DFT results

- FeMn2O4 (Fd-3m), on the lattice of FeNi2O4: DFT (PBE) net moment 1.14 μB/atom; vs experimental value: unstrained FeMn2O4 (spinel): saturation moment per atom = 0.221 μB
- GeTi$_3$O$_8$ (P312): DFT (r2SCAN) (remark: without LO-TO splitting) top optical phonon 1034 cm-1
- Y2GeSiO7 (Cm): GW (G0W0 from PBE) computed smallest direct gap 6.641 eV
- Bi$_2$Sb$_4$Se$_2$Te$_7$ (C2/m), +0.8% uniaxial strain along [010]: DFT-LDA volume 30.9 Å³/atom
- MgMn3V4O12 (Im-3): DFT (PBE) density 4.791 g/cm³, mean distance to the nearest neighbour 1.996 Å, lattice constant a 7.401 Å, mean distance from the Mg site to its 12 nearest neighbours 2.613 Å
- B3 silver chloride, +3% uniaxial strain along [110]: WC computed smallest direct gap 1.133 eV; vs experimental value: unstrained AgCl (Fm-3m): smallest direct gap = 5.15 eV
- InCuGa$_2$O$_4$ (P-6m2): MACE-MPA-0 (machine-learned potential) lowest optical phonon at the zone centre (negative if imaginary) 42.17 cm⁻¹
- WMoS$_4$ (R3m), +0.75% biaxial strain in the (0001) plane: PBE+D3(BJ) hole mass (harmonic mean over directions) 0.625 m_e, energy relative to the unstrained cell 1.613 meV/atom, mean in-plane stress, positive in tension 2.138 GPa
- Sb2Se2Te (R-3m), +1% biaxial strain in the (0001) plane: PET-MAD-S 1.6+D3(BJ) (machine-learned potential) energy relative to the unstrained cell 1.233 meV/atom, mean in-plane stress, positive in tension 0.683 GPa
- Pt$_3$Pd$_4$NiSi$_8$ (Pm): MACE-MPA-0 (machine-learned potential) volume 14.6 Å³/atom
- indium monotelluride, 2D sheet, -1% biaxial strain in its plane: PET-OMat-S (machine-learned potential) (remark: without LO-TO splitting) top optical phonon 196 cm-1
- Mo$_3$WS$_8$ (P-6m2): PBE+D3(BJ) energy of formation -1.01 eV/atom
- In$_2$AlN$_2$As (Pm), -1.6% biaxial strain in the (010) plane: DFT (PBEsol) computed band gap 0.00 eV
- SnSi$_4$Ge$_5$ (R3m), +2% biaxial strain in the (11-20) plane, other dimensions held: GFN1-xTB (tight binding) (remark: doubtful: the k-mesh, or the interpolation on it, may be too coarse) density of states within about 0.2 eV of the Fermi level 0.062 states/eV per atom
- Ga$_3$B$_3$N$_5$As (Cm), +2.4% uniaxial strain along [100], other dimensions held: DFT (PBEsol) mean distance to the nearest neighbour 1.648 Å, shortest distance from N to its first shell of neighbours 1.380 Å, longest distance from N to its first shell of neighbours 1.857 Å
- B2 CuTi (Pm-3m): PET-OMat-S (machine-learned potential) energy of formation -0.05 eV/atom; vs experimental value: CuTi (P4/nmm): formation enthalpy = -22.25 kJ/mol (calorimetry)
- Hf5TiN6 (P4/mmm), +2% uniaxial strain along [100]: AM05 density of states within about 0.4 eV of the Fermi level 0.332 states/eV per atom, energy relative to the unstrained cell 5.090 meV/atom, uniaxial stress, positive in tension 7.237 GPa
- CoNiGe2 (Pmn21), +1% biaxial strain in the (001) plane: DFT (PBE) lattice constant a 3.440 Å, lattice constant b 5.371 Å, lattice constant c 5.890 Å, density 8.023 g/cm³, mean distance to the nearest neighbour 2.348 Å, shortest distance from Ni to its first shell of neighbours 2.337 Å
- RhCoAl$_2$ (P4/mmm): DFT (r2SCAN) density of states within about 0.2 eV of the Fermi level 0.260 states/eV per atom, mean Fermi velocity 4.865 10⁵ m/s, spin polarisation near the Fermi level 49.95 %, largest spin moment on one atom 0.582 μB
- copper monotelluride (P6$_3$mc): DFT (PBEsol) density 6.572 g/cm³, mean distance to the nearest neighbour 2.503 Å, lattice constant a 4.006 Å, mean distance from the Cu site to its 4 nearest neighbours 2.507 Å; vs experimental value: CuTe (Pmmn): density = 7.1 g/cm³
- InS (Fm-3m): PET-MAD-S 1.6 (machine-learned potential) shear modulus (Hill average) 24.39 GPa, Young's modulus (Hill average) 63.60 GPa, elastic constant C11 97.33 GPa, elastic constant C12 32.31 GPa, elastic constant C44 20.10 GPa
- Rb2AgSb (Cmcm), +0.8% biaxial strain in the (100) plane: PET-OMat-S (machine-learned potential) energy relative to the unstrained cell 0.538 meV/atom, mean in-plane stress, positive in tension 0.277 GPa
- MgZnO$_2$ (R-3m), -2.25% uniaxial strain along [0001]: rigid-ion Morse (force field) energy relative to the unstrained cell 4.124 meV/atom, uniaxial stress, positive in tension -6.232 GPa
- cesium thallium trichloride (Fm-3m), +1% uniaxial strain along [111]: DFT (PBE) volume 36.5 Å³/atom